Task: estimate the RPBE result for YNi₂B₂C (100) (space group I4/mmm, No. 139) (5.3 Å thick film).
Answer: calculated band gap 0.00 eV
Measurements on bulk YNi2B2C (I4/mmm) find a band gap of 0 eV (a metal, no gap).

Q: What does HSE06@PBE give for 2H-AlP (101̄0) (13.4 Å thick film)?
A: The EA is 3.67 eV.

Q: What does DFT-PBE give for a (100) thin film of SrCaTi₂O₆ (around 8 angstroms thick, outermost oxygen swapped out for selenium)?
A: The VBM depth below vacuum is 6.70 eV.

Task: estimate the PET-OMAD-S+D3(BJ) (machine-learned potential) result for gray As (space group R-3m).
Answer: elastic constant C44 62.62 GPa
In the lab, it shows a C44 of 22.57 GPa (295 K, quoted from Pace et al.).

Task: estimate the GLLB-SC result for Sn₂BiSb₃Te₈ (space group Cm, No. 8).
Answer: average electron effective mass 0.12 m_0

Task: estimate the DFT-PBEsol result for a (111) film of LiAl3 (about 12 Å thick, with In for the outermost Al).
Answer: calculated band gap 0.00 eV

Q: What does DFT-PBE give for a neutral Ti-on-Hf antisite in HfTiCO (space group R3m, No. 160) (28-atom simulation cell, with respect to the elemental phases) (remark: doubtful: it includes the strain energy of another functional's geometry)?
A: The formation energy E_f is 0.08 eV.

Q: What does PET-OMAD-S (machine-learned potential) give for Mg2AlIn3S8 (space group R-3m)?
A: The cell volume per atom is 21.3 Å³ per atom.

Task: estimate the LDA (VWN) result for a freestanding sheet of ordered GeS₀.₅Se₀.₅ (space group Pmc2₁, No. 26) (3 ML) (remark: doubtful: it includes the strain energy of another functional's geometry).
Answer: cleavage energy E_cl 0.38 J m-2

Q: What does MACE-MPA-0 (machine-learned potential) give for D0a NbNi₃ (100) (4.3 Å thick film)?
A: The surface energy γ is 2.05 J m-2.

Task: estimate the DFT-r2SCAN result for CaAg (010) (space group Cmcm, No. 63) (22.8 Å thick film) (remark: doubtful).
Answer: electronic DOS in a window of about ±0.2 eV centered on the Fermi energy 0.633 states/eV per atom

Q: What does SevenNet-0 (machine-learned potential) give for Ta₂VC₃ (space group Immm, No. 71)?
A: The cell volume per atom is 10.6 Å³ per atom.

Task: estimate the DFT-PBEsol result for In₅N₂P₃ (space group Imm2, No. 44) (remark: without LO-TO splitting).
Answer: highest Γ-point phonon frequency 493 1/cm

Task: estimate the DFT (LDA) result for AgAl (101̄1) (space group R3̄m, No. 166) (10.2 Å thick film) (remark: doubtful).
Answer: electronic DOS in a window of about ±0.2 eV centered on the Fermi energy 0.293 states/eV per atom

Q: What does PBEsol+D3(BJ) give for a freestanding sheet of ordered Cd₀.₅Mg₀.₅Cl₂ (space group C2/m, No. 12) (2 ML)?
A: The average electron effective mass is 0.43 m_0.

Task: estimate the DFT-PBEsol result for the (110) surface of MgSc2Al (space group Fm-3m) (9.7 Å film).
Answer: average nearest-neighbour interatomic distance 2.942 Å, film thickness t from the outermost nuclear positions 8.167 Å and minimum interatomic distance 2.905 Å

Task: estimate the rev-vdW-DF2 result for a neutral Ga vacancy (site 2 of 2) in In₂Ga₂SSe₃ (space group P3m1, No. 156) (supercell size: 32 atoms).
Answer: calculated largest energy gap near the Fermi level 0.306 eV and calculated occupied-unoccupied gap 0.000 eV

Q: What does DFT-PBE give for CrFeTe2 (space group Imm2)?
A: The cell volume per atom is 21.1 Å³ per atom.

Q: What does DFT-PBEsol give for B32 NaTl (001) (5.6 Å thick film)?
A: The surface energy γ is 0.44 J m-2.

Task: estimate the LAK result for ZrSnN₂Cl₂ (space group C2/m, No. 12).
Answer: calculated band gap 1.87 eV

Q: What does DFT-PBE give for substitutional N on the O site (4-fold site) in ordered In₀.₅Al₁.₅O₃ (space group R3, No. 146) (with 8.33% nitrogen)?
A: The M_tot per cell is 1 μ_B and the maximum site-projected spin moment is 0.565 μ_B.

Q: What does DFT-PBE give for CdO (space group F-43m)?
A: The lattice parameter a is 5.154 Å, the theoretical density is 6.229 g/cm³, the average nearest-neighbour interatomic distance is 2.232 Å and the Cd–neighbour distance averaged over the 4 closest atoms is 2.232 Å.
Measurements on CdO (cubic, Fm-3m) find a density of 8150 kg/m³ (298 K).

Task: estimate the DFT-PBE result for a (0001) thin film of HfSn₂ (ca. 13 Å thick).
Answer: vacuum work function 4.00 eV

Q: What does SevenNet-l3i5+D3(BJ) (machine-learned potential) give for pretulite (ScPO₄)?
A: The cell volume per atom is 10.6 Å³ per atom.
In the lab, it shows a volume of 10.43 Å³/atom (diffraction).

Q: What does RPBE give for PbSnTe₂ (110) (space group P4/mmm, No. 123) (16.2 Å thick film)?
A: The calculated lowest direct bandgap is 0.372 eV.

Q: What does DFT-PBEsol give for the (11-20) surface of MgCdZnO3 (space group P3m1) (10.0 Å film)?
A: The EA is 4.52 eV.

Q: What does DFT-PBEsol give for a (110) thin film of LaAlGe (around 8 angstroms thick, outermost aluminum swapped out for indium)?
A: The average nearest-neighbour interatomic distance is 2.701 Å, the vertical distance between the top and bottom atoms is 6.335 Å and the nearest-neighbor distance between a substituted site and the rest of the film is 2.681 Å.

Q: What does PBE+D3(BJ) give for substitutional Sb on the Se site in Hf₃S₄Se₂ (space group P3̄m1, No. 164) (1 out of 8) (remark: doubtful: the moment doesn't fit the electron count, so bands are partly filled on this k-mesh)?
A: The M_tot per cell is 0.557 μ_B and the maximum site-projected spin moment is 0.114 μ_B.

Task: estimate the DFT-PBE result for the (100) surface of SrPd2As2 (space group I4/mmm) (8.9 Å film).
Answer: vacuum work function 3.94 eV

Task: estimate the PBE0@PBE result for AlTaO₄ (space group C2/m, No. 12).
Answer: calculated lowest direct bandgap 7.032 eV

Q: What does PBE+D3(BJ) give for As substituting for Se (site 4 of 4) in NbWS2Se2 (space group Pm) (25% As)?
A: The lattice parameter a is 5.688 Å, the b lattice parameter is 3.294 Å, the cell parameter along the c axis is 12.16 Å, the average bond length at the dopant site (3 nearest neighbors) is 2.557 Å and the volumetric strain based on volume per atom is -1.586 %.

Task: estimate the DFT-PBEsol result for substitutional Pt on the Ni site in Ni₂Cu₃ (space group R3̄m, No. 166) (with 12.5% platinum) (remark: doubtful).
Answer: M_tot per cell 0.000 μ_B and maximum site-projected spin moment 0.000 μ_B